| crystal | symmetry | case | method | remark | result | experiment |
|---|---|---|---|---|---|---|
| Hf3Ge2 | P4/mbm | - | DFT-r2SCAN | - | electronic density of states near the Fermi level (within about 0.2 eV) 0.602 states/eV per atom | - |
| (0001) β-trisilicon tetranitride surface | - | 4.4 Å film | DFT-PBEsol | - | calculated energy band gap 1.12 eV | bulk Si3N4 (amorphous): band gap 5.0 eV (stoichiometric) |
| TiWSe2Te2 | P-6m2 | - | DFT (LDA) | - | electronic density of states near the Fermi level (within about 0.4 eV) 0.503 states/eV per atom | - |
| rock-salt YSb | Fm-3m | (001) surface, 9.3 Å film | revPBE | doubtful: it includes the strain energy of another functional's geometry | surface energy γ 0.47 J/m² | - |
| (10-10) wurtzite aluminium arsenide surface | - | 7.0 Å film | PBE+D3(BJ) | - | electron affinity (EA) 3.77 eV | AlAs (zincblende, F-43m): electron affinity 3.5 eV (298 K) |
| ordered PbS0.5Se0.5 | R-3m | - | DFT-PBEsol | - | lattice constant a 4.244 Å; unit cell dimension c 20.79 Å | - |
| (11-20) MgS2 surface | R-3m | 7.9 Å film | MACE-MPA-0+D3(BJ) (machine-learned potential) | - | surface energy γ 0.84 J/m² | - |
| (11-20) Zn3STe2 surface | P3m1 | 4.1 Å film | DFT-PBEsol | - | surface energy γ 0.24 J/m² | - |
| W3TaSe8 | P-6m2 | neutral antisite Se on the W sublattice (site 2 of 2), 36-atom cell, from the pure elements | PBE+D3(BJ) | - | formation energy E_f 4.37 eV | - |
| (010) monoclinic zirconium oxide surface | P2_1/c | 7.8 Å film | PBE0@PBE | - | calculated energy band gap 4.19 eV | bulk ZrO2 (P21/c): band gap 5.5 eV |
| (11-20) ordered Si0.5Ge0.25Sn0.25 surface | P3m1 | 8.2 Å film, hydrogen-capped | DFT-r2SCAN | - | ionization energy 4.86 eV | - |
| stishovite (silicon dioxide) | P4_2/mnm | (110) face, 8.8 Å film | DFT (LDA) | - | surface energy γ 1.76 J/m² | SiO2 (phase not stated): mean surface energy 0.307 J/m² (silica) |